LaAl2BO6 (space group R32)
functional: HSE06@PBE
theoretical Eg^dir: 4.929 eV

NiGe2 (space group Cmce), (001) plane strained biaxially by +2%
functional: vdW-DF-cx
V/N: 15.5 Å^3/atom

Ba2TiSnO6 (space group P4/mmm), at 8 GPa
functional: LAK
remark: doubtful
electron band mass: 2.92 m_0

Nb2TiHfN4 (space group P2/m)
functional: rev-vdW-DF2
electronic DOS in a window of about ±0.2 eV centered on the Fermi energy: 0.397 states/eV per atom

AlPO4 (space group I-42m)
functional: GGA-PBEsol
remark: doubtful: it includes the strain energy of another functional's geometry
ΔHf: -2.40 eV per atom
experiment: AlPO4 (phase not stated): formation enthalpy -1733.8 kJ/mol (single crystal, 298 K)

AlW3 (space group Immm)
functional: GGA-PBE
electronic DOS in a window of about ±0.2 eV centered on the Fermi energy: 0.672 states/eV per atom
average electron speed at the Fermi level: 3.971 10⁵ m/s

Mn2ScLuO6 (space group P-3m1)
functional: GGA-PBEsol
V/N: 11.3 Å^3/atom

GeBi4Te7 (space group P-3m1), (0001) plane strained biaxially by +3%
functional: GFN1-xTB (tight binding)
V/N: 29.3 Å^3/atom

Ni2CoSn (space group F-43m)
functional: revPBE
remark: not the ground state
electronic DOS in a window of about ±0.2 eV centered on the Fermi energy: 1.467 states/eV per atom
average electron speed at the Fermi level: 2.137 10⁵ m/s
spin polarization near the Fermi level: -61.69 %
highest spin moment of any atom: 1.163 Bohr magnetons

Bi2Au2PNCl2 (space group R3m), external pressure of 1.5 GPa
functional: GGA-PBE
electronic DOS in a window of about ±0.2 eV centered on the Fermi energy: 0.312 states/eV per atom

hexagonal FeTe (space group P6_3/mmc)
functional: r2SCAN meta-GGA
electronic DOS in a window of about ±0.2 eV centered on the Fermi energy: 0.844 states/eV per atom
average electron speed at the Fermi level: 3.391 10⁵ m/s
spin polarization near the Fermi level: -45.82 %
highest spin moment of any atom: 2.543 Bohr magnetons
experiment: FeTe (P4/nmm): ordered moment 2 μB (for Fe, approximate, slightly off-stoichiometric)

WSe3 (space group P6/mmm)
functional: r2SCAN meta-GGA
remark: doubtful: it includes the strain energy of another functional's geometry
ΔHf: 0.16 eV per atom

Mg2VO4 (space group Fd-3m), spins ferromagnetic
functional: revPBE
magnetic moment per atom: 0.14 μ_B/atom

Ti3CN2 (space group Immm)
functional: GGA-PBEsol
ΔHf: -1.64 eV per atom

ordered W0.5Mo0.5Te2 (space group P-6m2), ε_[1-100] = +1.6%, uniaxial
functional: rVV10
lowest zone-centre optic mode frequency (negative when imaginary): 21.57 1/cm

CuNaS (space group P4/nmm), (001) plane strained biaxially by +2%
functional: r2SCAN meta-GGA
lowest zone-centre optic mode frequency (negative when imaginary): 67.90 1/cm

PbZr3O4Cl6 (space group Fm-3m), at 12 GPa
functional: PET-MAD-S 1.6 (machine-learned potential)
V/N: 15.6 Å^3/atom

Pd3Ir (space group P-6m2)
functional: GGA-PBEsol
electronic density of states at the Fermi level N(EF): 1.752 states/eV per atom

Ba3SeTe2 (space group P-6m2), at the lattice parameters of Pb3SeTe2
functional: HSE03
theoretical Eg^dir: 2.098 eV

ordered Ge0.5Si2.5N4 (space group I-4), (001) plane strained biaxially by +2%
functional: GGA-PBEsol
strain energy per atom: 8.271 meV/atom
mean in-plane stress σ∥ (positive = tensile): 6.790 GPa

ordered Nb0.5Ta0.5N (space group P-6m2), (0001) plane strained biaxially by -0.5%
functional: GGA-PBE
theoretical bandgap: 0.00 eV

AlInScN3 (space group Imm2), ε_[001] = -1.5%, uniaxial
functional: GW (G0W0 from PBE)
theoretical bandgap: 3.24 eV

NiZr2 (space group I4/mcm), (001) plane strained biaxially by +1.2%
functional: PET-OMat-S (machine-learned potential)
V/N: 18.7 Å^3/atom
experiment: unstrained NiZr2 (I4/mcm): volume 18.32 Å³/atom (diffraction)

rock-salt TiN (space group Fm-3m), +2.4% biaxial strain in the (001) plane
functional: GGA-PBE
remark: without LO-TO splitting
highest optical phonon frequency at Γ: 528 1/cm